With DFT-PBEsol, we obtain for PbSSeSn (R3m) a Hill shear modulus of 32.17 GPa, a Young's modulus (Voigt–Reuss–Hill average) of 81.27 GPa, a c11 of 97.72 GPa, a c12 of 29.15 GPa, a c13 of 44.50 GPa and a c33 of 82.60 GPa.

With TPSS, we obtain for NbW (Pm-3m) a DOS within ~0.2 eV of E_F of 0.621 states/eV per atom.

With DFT-PBE, we obtain for Ge6S3Se2Te (P4/mmm) a D_calc of 5.074 g/cm3, an average nearest-neighbor distance of 2.771 Å, an a-axis lattice constant of 3.985 Å, a unit-cell parameter c of 16.85 Å and an average distance from the Ge site to its 6 nearest neighbors of 2.815 Å.

With DFT-PBEsol, we obtain for rutile TiO2 (P42/mnm) (+1% biaxial strain in the (001) plane) a V/N of 10 Å3/atom. As measured, unstrained TiO2 (P42/mnm) has a volume of 10.40 Å³/atom (diffraction).

Calculations on Ca3WO6 (R-3) with DFT-r2SCAN yield a ΔH_f of -3.1 eV atom⁻¹. In the lab, Ca3WO6 (P21/c) shows a formation enthalpy of -3.0399 eV/atom (298 K).

With DFT-PBE, we obtain for InN7Sc3Y3 (R3m) (+3% [0001] uniaxial strain) an a-axis lattice constant of 3.329 Å, a unit-cell parameter c of 58.43 Å, a D_calc of 5.457 g/cm3, an average nearest-neighbor distance of 2.357 Å, a minimum first-shell distance around In of 2.381 Å and a longest In bond length in the first coordination shell of 2.381 Å.

With DFT-PBEsol, we obtain for Cu2NiZn (P4/mmm) (at 1.5 GPa) a DOS within ~0.2 eV of E_F of 0.278 states/eV per atom, a mean Fermi velocity ⟨v_F⟩ of 6.378 10⁵ m/s, an isotropically averaged Drude plasma energy of 5.918 eV, an intraband plasma frequency ω_p (E ∥ ab) of 6.531 eV, a Drude plasma frequency for light polarized along c of 4.445 eV and a direction-averaged ρλ of 11.24 10⁻¹⁶ Ω m².

With PBE+D3, we obtain for Ca3Sr (P6_3/mmc) (using the Ba3Sr cell parameters) a theoretical E_gap of 0.0 eV.

Calculations on RuSi (P6_3/mmc) with PET-OMAD-S (machine-learned potential) yield a relative energy vs. the P213 polymorph of 711.2 meV atom⁻¹.

Calculations on Ge2Nb3Si2Zr (Pmm2) ((001) in-plane biaxial strain of +0.8%) with DFT-PBEsol (remark: doubtful) yield a strain-induced change in total energy of 2.199 meV atom⁻¹.

With PBE0, we obtain for Br2ClIIn2K2 (P4mm) a theoretical E_gap of 3.7 eV.

With DFT (LDA), we obtain for S3SeTaW (P3m1) (remark: doubtful: it includes the strain energy of another functional's geometry) a ΔH_f of -1.0 eV atom⁻¹.

With DFT (LDA), we obtain for Cs2F6Sn (P-3m1) a theoretical E_gap of 5.6 eV.

With DFT-PBE, we obtain for MoO4Rb2 (C2/m) an a-axis lattice constant of 13.00 Å, a lattice parameter b of 6.394 Å, a unit-cell parameter c of 7.997 Å, a D_calc of 3.676 g/cm3, an average nearest-neighbor distance of 2.097 Å and a ∠(a, c) of the conventional cell of 115.9 deg. In experiments on it, the density is 3.85 g/cm³.

Calculations on Ge3Si11 (Imm2) (+3% [100] uniaxial strain) with DFT-r2SCAN yield a direction-averaged hole mass m_h (harmonic mean) of 0.200 m₀, a strain-induced change in total energy of 9.243 meV atom⁻¹ and a tension-positive uniaxial stress of 4.739 GPa.

Calculations on MgBi2O5 (Cmcm) with PET-MAD-S 1.6 (machine-learned potential) yield a V/N of 16 Å3/atom.